Computed values

SiSSe [P3m1], +0.75% shear deformation between [11̄00] and [0001] | GW (G0W0@PBE) | theoretical band gap: 1.42 eV
NiPd₂PtSi₄ [Pm], -1% [100] uniaxial strain | DFT (PBEsol) | electronic density of states near the Fermi level (within about 0.2 eV): 0.280 states/eV per atom | energy difference ΔE with respect to the unstrained lattice: 0.976 meV/atom | longitudinal stress in uniaxial tension (+) or compression (−): -2.211 GPa
BiTaLi₂N₄ [C2/m] | DFT-LDA | theoretical band gap: 0.00 eV
InScO₃ [R32] | DFT (PBEsol) | elastic tensor component C33: 234.8 GPa | elastic tensor component C44: 69.81 GPa | Poisson's ratio (Hill): 0.326 | polycrystalline longitudinal sound velocity: 6.904 km/s | polycrystalline transverse sound velocity: 3.511 km/s | ΘD (elastic): 509.4 K
wurtzite indium antimonide, +1.6% [11̄00] uniaxial strain | DFT (PBE) | cell volume per atom: 36.8 Å³/atom [measured: unstrained InSb (F-43m): volume = 33.98 Å³/atom (diffraction)]
Ta4NbV3C4 [Pm] | MACE-MPA-0 (machine-learned potential) | cell volume per atom: 12.9 Å³/atom
PtPI, freestanding sheet, +2% in-plane biaxial strain | DFT (PBEsol) (remark: doubtful) | ionization potential: 4.33 eV
α-strontium | rev-vdW-DF2 | Poisson's ratio (Hill): 0.255 [measured: Poisson's ratio = 0.28 (fcc, polycrystal, derived from measured elastic moduli)]
GaBP₂ [P4̄m2], at 5 GPa | DFT (PBE) | cell volume per atom: 15.5 Å³/atom
MAX-phase GaMo₂C, -1.6% [11̄00] uniaxial strain | DFT (PBEsol) | mean transverse strain ε_trans: 0.448 %
CdI2-type nickel ditelluride | optB88-vdW | electronic density of states near the Fermi level (within about 0.2 eV): 0.592 states/eV per atom | ⟨vF⟩: 5.245 10⁵ m/s
InCd₂SbO₂ [I4/mmm], at 5 GPa | r2SCAN meta-GGA | electronic density of states near the Fermi level (within about 0.2 eV): 0.100 states/eV per atom
Pb₄AsTe₂Br [P1̄], P1̄ atomic arrangement | DFT-LDA (remark: doubtful: it includes the strain energy of another functional's geometry) | energy relative to the ordered C2/m structure: 0.332 meV/atom
Sc4InN5 [Immm], -1.2% uniaxial strain along [001] | PET-MAD-S 1.6 (machine-learned potential) | energy difference ΔE with respect to the unstrained lattice: 1.812 meV/atom | longitudinal stress in uniaxial tension (+) or compression (−): -4.293 GPa
NbTaLi₂O₆ [P4/m] | SevenNet-l3i5 (machine-learned potential) | incompressibility: 143 GPa
ordered NiGe₀.₅Si₀.₅ [P2₁/m], +2% biaxial strain parallel to (001), zero out-of-plane strain | DFT-LDA | electronic density of states near the Fermi level (within about 0.4 eV): 0.283 states/eV per atom | energy difference ΔE with respect to the unstrained lattice: 12.52 meV/atom | average in-plane stress (tensile positive): 7.885 GPa
WCaBa₂S₆ [I4/m], biaxial ε∥ = +1%, (100) plane | DFT (PBEsol) | lattice constant c: 10.36 Å | theoretical density: 4.672 g cm⁻³ | nearest-neighbor distance averaged over all atoms: 2.559 Å | distance from barium to the closest atom in its first coordination shell: 3.147 Å | maximum first-shell bond length around barium: 3.483 Å | relative change in the (100) interplanar spacing: -1.046 %
ilmenite-type manganese metagermanate [R3̄], biaxial ε∥ = +2.4%, (0001) plane | PET-OMat-S (machine-learned potential) | cell volume per atom: 11.3 Å³/atom [measured: unstrained MnGeO3 (Pbca): volume = 12.07 Å³/atom (diffraction)]
VScCa₂O₆ [I4/m], biaxial ε∥ = +2%, (001) plane | SevenNet-0 (machine-learned potential) | energy difference ΔE with respect to the unstrained lattice: 6.668 meV/atom | average in-plane stress (tensile positive): 4.385 GPa
MoSnS₄ [P3m1] | r2SCAN+rVV10 | unit-cell parameter a: 3.470 Å | lattice constant c: 11.84 Å | theoretical density: 4.610 g cm⁻³ | nearest-neighbor distance averaged over all atoms: 2.490 Å
CoY₂SrO₅ [Immm], magnetic moments reversed on every other (001) plane | HSE06 hybrid DFT | magnetization M: 0.00 μB per atom
BaS2 [C2/c], +3% biaxial strain in the (001) plane | DFT (PBEsol) | cell volume per atom: 29.0 Å³/atom [measured: unstrained BaS2 (C2/c): volume = 29.04 Å³/atom (diffraction)]
ordered In₀.₅Ga₀.₅Sb [Cm], R3m atomic arrangement | r2SCAN meta-GGA | energy relative to the ordered P1 structure: 9.511 meV/atom
LiAgBi2O6 [R32] | DFT (PBE) (remark: doubtful: it includes the strain energy of another functional's geometry) | formation enthalpy: -0.85 eV per atom
Ni₃RuGe₂Si₂ [Pm] | DFT (PBEsol) | cell volume per atom: 12.8 Å³/atom
NbV₂TiO₈ [Pm], -3% [001] uniaxial strain | DFT (PBEsol) | maximum first-shell bond length around niobium: 1.984 Å | mean transverse strain ε_trans: 1.243 %
TiTaCo8Cu2 [R3m], -3% uniaxial strain along [0001] | DFT (PBEsol) | mean transverse strain ε_trans: 0.957 %
ordered Cd₀.₆₂₅Zn₀.₃₇₅Te [Cm] | PET-OMAD-S (machine-learned potential) (remark: without LO-TO splitting) | top zone-centre optical mode: 183 1/cm
V3SSe2Te3, sheet | DFT (PBEsol) (remark: doubtful) | electronic density of states near the Fermi level (within about 0.2 eV): 0.578 states/eV per atom
ReMoSe₄ [P6̄m2] | DFT-LDA | electronic density of states near the Fermi level (within about 0.2 eV): 0.562 states/eV per atom
KBiO2 [R-3m] | DFT-LDA | cell volume per atom: 16.7 Å³/atom [measured: KBiO2 (C2/c): volume = 18.92 Å³/atom (diffraction)]
ordered Hf₀.₅Zr₀.₅O₂ [Pc], -0.5% [001] uniaxial strain | DFT (PBE) | cell volume per atom: 11.4 Å³/atom